Q: What does DFT-r2SCAN give for rock-salt YSe in Fm-3m?
A: The cell volume per atom is 23.9 Å^3/atom.
Measurements on YSe (Fm-3m) find a volume of 23.76 Å³/atom (diffraction).